Simulation summary

Calculations on PdPtNi2GeSi (P4mm) with HSE06 yield a theoretical band gap of 0.0 eV. Calculations on HfSSe (P3m1) (+2% biaxial strain in (0001), no Poisson relaxation) with HSE12s yield a theoretical band gap of 1.4 eV. With HISS, we obtain for NaLiHgSiSe₄ (I-4) a theoretical band gap of 2.2 eV. Calculations on Na₃Ag₂AuC₆ (C2/m) with B3LYP yield a theoretical band gap of 2.7 eV. With r2SCAN+SOC, we obtain for Hf₃InB (Pm-3m) a theoretical band gap of 0.0 eV. Calculations on GaAl₅Sb₅As (Cm) with HSE06 yield a theoretical band gap of 1.5 eV. Calculations on Ga₂O₃ (Pbcn) with r2SCAN+D4 yield a theoretical band gap of 3.3 eV. Measurements on Ga2O3 (β, C2/m) find a band gap of 4.8 eV (298 K). Calculations on ZnSnF₆ (R-3) with DSH yield a theoretical band gap of 10.2 eV. With evGW0@r2SCAN, we obtain for ordered Sc₀.₆Al₀.₄N (R-3m) (+3% biaxial strain in (0001), no Poisson relaxation) a theoretical band gap of 1.8 eV. Calculations on MgS (Pmmn) with M08-HX yield a theoretical band gap of 6.2 eV. Calculations on rock-salt HfN (Fm-3m) (uniaxially strained by -2.4% along [111]) with HSE06 yield a theoretical band gap of 0.0 eV. Experimentally, unstrained HfN (Fm-3m) has a band gap of 0 eV (a metal, no gap). Calculations on Mg₃Y₂Zr (P4/mmm) with LDA yield a theoretical band gap of 0.0 eV. With OFR2, we obtain for C (Fd-3m) a theoretical band gap of 4.1 eV. In the lab, it shows a band gap of 5.5 eV (diamond). Calculations on Rb₂LiIrBr₆ (P-3m1) ((11-20)-plane biaxial strain: -2.4%) with RS-DDH yield a theoretical band gap of 4.1 eV. With GW (G0W0@HSE06), we obtain for BaBO₃ (P1) (under an applied pressure of 4.5 GPa) a theoretical band gap of 6.0 eV. Calculations on Mg₂Cd₂Hg₂TeS₅ (C2) (uniaxially strained by +1.5% along [010]) with HSE06 yield a theoretical band gap of 1.6 eV.